Q: What does rVV10 give for As2Se3 in P-3m1 (+0.8% biaxial strain in the (0001) plane)?
A: The average volume per atom is 24.9 Å^3/atom.
Measurements on unstrained As2Se3 (P21/c) find a volume of 25.93 Å³/atom (diffraction).

Q: What does r2SCAN meta-GGA give for ordered CsSrAs0.5Sb0.5 in P4mm?
A: The average volume per atom is 44.9 Å^3/atom.

Task: estimate the DFT (PBEsol) result for MgZn3O4 in I-42m (+0.5% uniaxial strain along [100]).
Answer: average volume per atom 11.8 Å^3/atom

Q: What does r2SCAN meta-GGA give for Mo3Ta5 in Im-3m?
A: The average volume per atom is 17.0 Å^3/atom.

Q: What does PET-OMat-S (machine-learned potential) give for Ga2Al3As4Bi in R3m?
A: The average volume per atom is 25.5 Å^3/atom.

Task: estimate the DFT (PBEsol) result for AgK2Cs3Sb2 in R-3m ((0001)-plane biaxial strain: -1.5%).
Answer: average volume per atom 39.0 Å^3/atom

Q: What does optB88-vdW give for LaO2 in Amm2?
A: The average volume per atom is 15.7 Å^3/atom.

Q: What does DFT (PBEsol) give for In2Cu3Ag in P3m1?
A: The average volume per atom is 16.2 Å^3/atom.